Compound; Symmetry; Case; Method; Average volume per atom [A^3/atom]; measured
C5FeO5; C2/c; -; r2SCAN+rVV10; 14.7; volume 16.01 Å³/atom (diffraction)
As2Ga3N; I-4m2; biaxial ε∥ = +0.8%, (001) plane; DFT (PBEsol); 18.5; -
NSnTi3; Cmcm; -; DFT (PBEsol); 14.6; -
BeZn3TeS3; R3m; -; DFT (PBEsol); 19.8; -